| formula | symmetry | system | theory | remark | result | expt. |
|---|---|---|---|---|---|---|
| strontium magnesium palladium phosphide (SrMgPd5P2) | P4/mmm | - | r2SCAN meta-GGA | - | length of lattice vector a 4.162 angstrom; c-axis length 8.480 angstrom | - |
| molybdenum nickel boride (MoNiB2) | - | slab cut parallel to the (001) plane, around 13 Å in thickness, indices relative to the ordered structure's axes, outermost Ni exchanged for Pt | rev-vdW-DF2 | - | theoretical band-gap energy 0.00 eV | - |
| silver bismuth fluoride (AgBiF4) | I41md | (100) facet, slab thickness = 11.5 Å | HISS+SOC | doubtful: it includes the strain energy of another functional's geometry | specific surface energy 0.18 J m⁻² | - |
| nickel gallium fluoride (NiGaF6) | R-3 | germanium dopant on a gallium site, 1/4 substitution | GGA-PBEsol | - | substitutional energy -0.97 eV | - |
| tantalum niobium carbide (Ta5NbC3) | P3m1 | - | r2SCAN meta-GGA | - | length of lattice vector a 6.228 angstrom; c-axis length 14.85 angstrom | - |
| magnesium zinc oxide (Mg2ZnO3) | Cmc21 | (100) facet, slab thickness = 9.8 Å | GGA-PBEsol | - | electron affinity (EA) 2.99 eV | - |
| Ti-Pt-Cu-Al compound TiPt2CuAl2 | P2/m | silver dopant on a platinum site (12-fold site), 1/12 substitution | HSE06 hybrid DFT | - | DOS near E_F (about ±0.4 eV) 0.304 states/eV per atom | - |
| As2B4PSb | Cm | neutral boron vacancy defect (next to 1 As, 2 P and 1 Sb), relative to the pure elements, supercell of 48 atoms | GGA-PBEsol | - | formation energy 2.09 eV | - |
| CsHSe | R3m | - | DFT-LDA | doubtful: it relaxed to a cell whose proportions differ from the given one's by over 8% | C44 9.24 GPa | - |
| OsO2Cl2 | - | neutral Os-on-Cl antisite in a sheet, 20-atom cell, from the pure elements | GGA-PBEsol | doubtful | formation energy 4.58 eV | - |
| Y-Rh-Al-Sn compound Y3RhAl3Sn2 | P-62m | - | SevenNet-0 (machine-learned potential) | - | VRH shear modulus G 19.05 GPa; Young's modulus (Voigt–Reuss–Hill average) 52.42 GPa; C11 81.54 GPa; C12 59.37 GPa; C13 58.94 GPa; C33 128.9 GPa | - |
| MoReS3Se | Cm | sheet, 2 layers | rVV10 | - | DOS near E_F (about ±0.2 eV) 0.522 states/eV per atom | - |
| Ni-Au-Sn compound Ni4Au2Sn7 | - | slab cut parallel to the (001) plane, thickness: approx. 8 Å, indexing: ordered cell | HSE06 hybrid DFT | - | workfunction 4.79 eV | - |
| Cs-K-Cu-Bi compound Cs4KCuBi2 | R-3m | - | GGA-PBEsol | - | C11 22.58 GPa; C12 11.82 GPa; C13 3.47 GPa; C33 32.92 GPa; C44 2.26 GPa; max. Γ phonon freq. (computed cell) 214.2 cm⁻¹ | - |
| ordered In3Se1.5S2.5 | R3m | nitrogen dopant on a sulfur site (site 1 of 3), 1/10 substitution | GGA-PBEsol | - | substitutional energy 1.24 eV | - |
| Mg-Au-Zn compound Mg4AuZn3 | R-3m | silver dopant on a gold site, 1/4 substitution | AM05 | - | DOS near E_F (about ±0.4 eV) 0.303 states/eV per atom | - |
| Zn-Al compound ZnAl | P4/nmm | - | PET-OMat-S (machine-learned potential) | - | cell volume per atom 15.8 Å^3/atom | - |
| Hf3FeCo8 | R3m | - | GGA-PBEsol | - | length of lattice vector a 4.740 angstrom; c-axis length 23.23 angstrom | - |
| MgLaRu | P-62m | (10-10) surface, 12.5 Å film | GGA-PBEsol | - | specific surface energy 0.97 J m⁻² | - |
| La-Au-Zn compound LaAu7Zn5 | C2 | neutral gold vacancy defect (next to 9 Au, 1 La and 4 Zn), relative to the pure elements, supercell of 26 atoms | MACE-MPA-0 (machine-learned potential) | doubtful | formation energy 0.59 eV | - |
| SrGeTeO6 | P312 | (11-20) surface, 7.6 Å film | DFT-LDA | doubtful: it includes the strain energy of another functional's geometry | specific surface energy 1.55 J m⁻² | - |
| Nb-Rh-Ni compound NbRhNi2 | P4/mmm | - | r2SCAN meta-GGA | - | length of lattice vector a 3.695 angstrom; c-axis length 3.781 angstrom; density 10.07 g/cm3; average nearest-neighbor distance ⟨d_NN⟩ 2.613 angstrom; mean Nb–neighbor distance (12 nearest neighbors) 2.633 angstrom | - |
| La-Pt-Cu compound La4PtCu3 | Pmm2 | - | GGA-PBEsol | - | formation energy from the elements -0.37 eV/atom | - |
| Ag11NaO16Sb4 | P2 | - | r2SCAN meta-GGA | doubtful: the cell and its end members may not have kept one structure | energy relative to the composition-weighted average of Ag3SbO4 and Na3SbO4 in their P4122 forms 0.480 meV atom⁻¹ | - |
| titanium gallium carbide (Ti2GaC) | R3m | (11-20) facet, slab thickness = 9.1 Å | r2SCAN meta-GGA | - | average nearest-neighbor distance ⟨d_NN⟩ 2.202 angstrom; film thickness (nucleus to nucleus) 7.564 angstrom; shortest interatomic distance d_min 1.995 angstrom | - |
| zirconium titanium niobium nitride (Zr2Ti3NbN6) | P3m1 | tin dopant on a zirconium site (site 1 of 2), 1/8 substitution | GGA-PBEsol | - | substitutional energy 6.32 eV | - |
| AlCNNb | P3m1 | oxygen dopant on a carbon site, 1/9 substitution | r2SCAN meta-GGA | - | substitutional energy -4.43 eV | - |
| Ba-Pd compound Ba4Pd3 | I-43d | gold dopant on a palladium site, 1/12 substitution | HSE06 hybrid DFT | - | DOS near E_F (about ±0.4 eV) 0.501 states/eV per atom | - |
| Mg-Zr-Rh compound MgZrRh | Pnma | palladium dopant on a rhodium site, 1/8 substitution | r2SCAN meta-GGA | - | DOS near E_F (about ±0.4 eV) 0.583 states/eV per atom | - |
| lanthanum silver antimonide (LaAgSb2) | P4/nmm | (100) facet, slab thickness = 4.4 Å | GGA-PBEsol | - | theoretical band-gap energy 0.00 eV | bulk LaAgSb2 (P4/nmm): band gap 0 eV (a metal, no gap) |
| Ti-Mn-Cr compound Ti3Mn3Cr2 | R-3m | - | r2SCAN meta-GGA | - | cell volume per atom 12.5 Å^3/atom | - |
| PtS5Sn3Te3 | Cm | indium dopant on a tin site (site 1 of 3), 1/6 substitution | HSE06+D3(BJ) | - | substitutional energy -0.06 eV | - |